Computed values

Crystal  Space group  Case  Functional  Cell volume per atom [A^3/atom]  observed
CrB-type niobium monoboride  Cmcm, orthorhombic  -  PET-MAD-S 1.6 (machine-learned potential)  11.5  volume 11.39 Å³/atom (diffraction)
α-MgH2  P42/mnm  -  PBE  10.2  volume 10.27 Å³/atom (diffraction)
diamond cubic tin  -  under 1 GPa  PBEsol  34.2  Sn (Fd-3m) at ambient pressure: volume 34.19 Å³/atom (diffraction)
TaNbC2  R-3m  -  PBEsol  11.0  -
B1 lithium chloride  -  -  PBE  17.1  volume 17.00 Å³/atom (diffraction)
B2 TiRu  -  -  r2SCAN  14.4  volume 14.42 Å³/atom (diffraction)
Ag1 Cl4 Li3  Pm-3m, cubic  -  PBE  19.1  -
MgAgAs-type ScAuSn  -  -  r2SCAN  22.6  volume 22.04 Å³/atom (diffraction)
titanium tin carbide MAX phase  -  -  PBEsol  14.6  -
Co2 Si2 Zr1  I4/mmm, tetragonal  under 20 GPa  PBEsol  12.1  -
Mo2 Nb1 W1  Cmmm, orthorhombic  -  PET-OMat-S (machine-learned potential)  16.4  -
Pb3 Se4 Sr1  Pm-3m, cubic  -  PBEsol  28.8  -